Calculated properties

HSEsol predicts that α-NaFeO2-type KBiSe<sub>2</sub> has a theoretical energy gap of 1.67 eV. Experiment gives it a band gap of 1.09 eV (powder, diffuse reflectance).